First-principles data

## Ba3Pb2SnS6 in C2
HSE results
ω<sub>max</sub>(Γ) of the simulation cell: 239.6 cm⁻¹
formation energy referenced to the C2/m phases of Ba<sub>5</sub>SnS<sub>6</sub> and Pb<sub>5</sub>SnS<sub>6</sub>: -0.883 meV atom⁻¹

## BaTiNb<sub>2</sub>O<sub>8</sub> in P-3m1
HSE results
calculated E<sub>gap</sub>: 4.54 eV

## TiMo7 in P4/mmm, -3% biaxial strain in the (001) plane
HISS results
ΔE vs. the undeformed cell: 52.01 meV atom⁻¹
average in-plane normal stress (+ tensile, − compressive): -18.57 GPa

## orthorhombic BeSiN<sub>2</sub> in Pna2<sub>1</sub>
r²SCAN results
length of lattice vector a: 4.971 Å
b lattice parameter: 5.741 Å
lattice parameter c: 4.673 Å
density: 3.243 g/cc
mean NN distance: 1.742 Å
shortest bond length from Be to its first coordination sphere: 1.760 Å
experimental value: a = 4.977, b = 5.747, c = 4.674 Å (diffraction, on the paper's own axes), density 3.24 g/cm³ (298 K, X-ray)

## HfZr2S2Se2Te2 in Cm, -1.2% biaxial strain in the (001) plane
rSCAN results
D(E) averaged from about 0.2 eV below to about 0.2 eV above E<sub>F</sub>: 0.132 states/eV per atom

## MgZr<sub>2</sub>Si in P4/mmm
GGA-PBEsol results
elastic-constant Debye temperature T<sub>D</sub>: 381.7 K

## CdMg<sub>2</sub>O<sub>3</sub> in P-3m1
SevenNet-l3i5 (machine-learned potential) results
E<sub>f</sub>: -2.10 eV per atom

## MnTiF<sub>6</sub> in R-3
WC results
magnetic moment: 0.62 μB per atom

## PtPbBiO<sub>6</sub> in P312, +2.4% (0001) biaxial strain
r²SCAN results
D(E) averaged from about 0.2 eV below to about 0.2 eV above E<sub>F</sub>: 0.317 states/eV per atom
ΔE vs. the undeformed cell: 10.93 meV atom⁻¹
average in-plane normal stress (+ tensile, − compressive): 5.228 GPa

## MgAgNiAl in F-43m
GGA-PBEsol results
elastic-constant Debye temperature T<sub>D</sub>: 354.7 K

## Co2Al2Ge in P-3m1
HSE results
E<sub>f</sub>: -0.20 eV per atom

## ZnCN2 in R-3m, -2.4% biaxial strain in the (11-20) plane
PBEsol+U results
average volume per atom: 9.9 Å^3/atom
experimental value: unstrained ZnCN2 (I-42d): volume 13.16 Å³/atom (293 K, diffraction)

## Zr<sub>2</sub>AgAuZn<sub>2</sub> in P-6m2
PET-MAD-S 1.6 (machine-learned potential) results
bulk elastic modulus: 104 GPa

## Ba4Tl3InBi4 in Cm
PBEsol+D3(BJ) results
remark: doubtful: it includes the strain energy of another functional's geometry
E<sub>f</sub>: -0.63 eV per atom

## Pb<sub>5</sub>SnS<sub>5</sub>Te in P3m1
MACE-MPA-0 (machine-learned potential) results
remark: without LO-TO splitting
highest optical phonon frequency at Γ: 251 cm⁻¹

## BeCdZn<sub>2</sub>O<sub>4</sub> in R3m
r²SCAN results
hole effective mass (harmonic mean over directions): 0.758 m_0